Simulation summary

dry ice (CO2) was studied in DFT-LDA, where its V/N equals 12.1 Å3/atom. Measurements on it find a volume of 14.82 Å³/atom (150 K, diffraction).
AgZrMg4 [P4/mmm] was studied in DFT (PBEsol) (remark: doubtful), where its phonon-limited basal-plane resistivity at room temperature equals 10.94 micro-ohm cm, its phonon-limited electrical resistivity ρc at room temperature equals 37.02 micro-ohm cm, its λ equals 0.255 and its average distance an electron travels between collisions at room temperature equals 11.20 nm.
Within DFT (r2SCAN), PdGe [R-3m] is found to have a (ρλ)_ab of 8.610 10⁻¹⁶ Ω m² and a ρλ product along [001] of 9.425 10⁻¹⁶ Ω m².
Al4Te3S [Cm] was studied in HSE06+D3(BJ), where its compression modulus equals 31 GPa.